First-principles data

## (001) Ti3Nb2N5 surface (space group Immm), 22.8 Å thin film
GGA-PBE results
work function φ: 3.4 eV

## PbSi2Ge3 (space group Imm2)
GGA-PBEsol results
a: 4.059 Å
unit-cell edge length b: 12.23 Å
lattice parameter c: 5.824 Å

## (11-20) ferroelectric LiTaO3 surface (space group R3c), 7.8 Å thin film
HSE06 results
conduction band minimum below the vacuum level: 3.5 eV

## AgF2 (space group P21/c), sheet, 2 layers
LDA results
DOS within ~0.2 eV of E_F: 0.633 states/eV per atom

## Ga2TeSe (space group R3m)
PBE+D3(BJ) results
mean atomic volume: 27 Å³/atom

## RuCu2Al6 (space group Cmmm), Pb replacing Al (Pb_{Al}) (next to 2 Cu and 2 Ru), with 8.33% lead
LAK results
DOS within ~0.4 eV of E_F: 0.425 states/eV per atom

## (100) MoMn surface (space group Cmmm), 10.9 Å thin film
GGA-PBE results
surface energy σ: 2.4 J/m²

## (11-20) KSn2AsBr2 surface (space group P-6m2), 4.2 Å thin film
HSE06 results
calculated direct gap E_g,dir: 1.992 eV

## InGaSSe (space group Cm), Sb replacing S (Sb_{S}), 1-in-9 replacement
SevenNet-l3i5+D3(BJ) (machine-learned potential) results
substitution energy: 1.6 eV

## HfSSe (space group P3m1), nanosheet, 3-layer stack
r²SCAN results
m_e*: 0.41 mₑ

## ZrTiSi2 (space group Pmn21)
GGA-PBE results
mean atomic volume: 16 Å³/atom

## InGaP2 (space group Pmn21)
GGA-PBEsol results
a: 3.982 Å
unit-cell edge length b: 6.942 Å
lattice parameter c: 6.540 Å
density: 4.528 g/cm3
mean nearest-neighbour (NN) spacing: 2.397 Å
minimum atomic pair distance r_min: 2.345 Å

## (110) zinc-blende CdTe surface, 9.4 Å thin film
HSE06@PBE results
conduction band minimum below the vacuum level: 3.7 eV
expt.: CdTe (zinc blende, F-43m): electron affinity = 4.28 eV (300 K)

## (010) In2Ga2AlAs5 surface (space group Cm), 8.2 Å thin film
HSE06@PBE results
calculated direct gap E_g,dir: 1.859 eV

## In3AlN4 (space group Pm)
GGA-PBEsol results
mean atomic volume: 14 Å³/atom

## (110) Mg2Si surface (space group Fm-3m), 11.2 Å thin film
RPBE results
conduction band minimum below the vacuum level: 3.5 eV

## (001) rock-salt TiN surface (space group Fm-3m), 10.5 Å thin film
r²SCAN results
surface energy σ: 1.5 J/m²

## WRuSi (space group P31m), Al replacing Si (Al_{Si}) (3-fold site), 1-in-9 replacement
GGA-PBEsol results
substitution energy: 1.2 eV

## Li4La4SiGe5 (space group Cm)
HSE06 results
calculated energy gap: 0.0 eV

## rutile SnO2 (space group P42/mnm)
GGA-PBEsol results
calculated direct gap E_g,dir: 0.877 eV
expt.: band gap = 3.6 eV (300 K, optical)

## TaCu (space group R-3m)
GGA-PBEsol results
mean atomic volume: 15 Å³/atom

## W2Mo5 (space group C2/m), (001) surface, 5.2 Å film
r2SCAN+SOC results
work function φ: 3.7 eV

## LaLuY2N3F3 (space group Pm)
GGA-PBE results
calculated energy gap: 1.6 eV

## NbW2Mo2 (space group Fmmm), (010) surface, 9.0 Å film
GGA-PBEsol results
DOS within ~0.2 eV of E_F: 0.779 states/eV per atom